DFT results

Task: estimate the HSE06@PBE result for AlBiO4 (space group P3221).
Answer: theoretical bandgap energy 2.81 eV

Task: estimate the DFT-r2SCAN result for intermetallic ZnAl₂ (space group #164) (under biaxial strain of -2% in the (0001) plane) (remark: doubtful: the k-mesh, or the interpolation on it, may be too coarse).
Answer: mean atomic volume 15.1 Å³/atom

Q: What does DFT-PBE give for a 2D sheet of ordered MoSe₁.₅Te₀.₅?
A: The length of lattice vector a is 3.378 angstrom, the lattice constant b is 5.839 angstrom, the mean nearest-neighbour distance is 2.574 angstrom and the z_max − z_min of the atomic positions is 3.553 angstrom.

Task: estimate the PET-OMat-S (machine-learned potential) result for tin oxide (SnO₂) (space group #194).
Answer: mean atomic volume 29.4 Å³/atom
In experiments on SnO2 (P42/mnm), the volume is 11.92 Å³/atom (diffraction).

Task: estimate the r2SCAN+SOC result for AlBNSb (space group P-6m2) (remark: doubtful: the gap is so narrow that the bands may be crossed or inverted).
Answer: theoretical bandgap energy 0.14 eV

Task: estimate the DFT-PBEsol result for Ti₈CN₃ (space group #21).
Answer: electronic density of states near the Fermi level (within about 0.4 eV) 0.509 states/eV per atom

Task: estimate the PET-OMat-S (machine-learned potential) result for TaVO5 (space group Pm).
Answer: mean atomic volume 13.0 Å³/atom
Experimentally, TaVO5 (Pnma) has a volume of 16.19 Å³/atom (diffraction).

Q: What does DFT-PBE give for B2 PdMn (space group #221) (ε_biax = +3% in the (110) plane, all other strains zero)?
A: The total magnetic moment per atom is 0.00 Bohr magnetons per atom.

Q: What does AM05 give for copper indium gallium oxide (Cu₂InGaO₄) (space group #164)?
A: The wavenumber of the lowest-lying optical phonon at the Brillouin zone centre (negative if imaginary) is 42.46 1/cm.

Q: What does PBE+D3(BJ) give for S (space group #154)?
A: The energy per atom referenced to the Pm3̄m structure is -393.1 meV atom⁻¹.

Q: What does DFT-PBEsol give for a 2D sheet of molybdenum sulfide (MoS₂) (uniaxial Δa/a0 = +1.5%, with a the shortest lattice vector)?
A: The theoretical lowest direct band-gap energy E_dir is 1.768 eV.

Task: estimate the SCAN result for magnesium aluminum tin oxide (MgAl₂SnO₆) (space group #155).
Answer: average electron effective mass 0.36 m0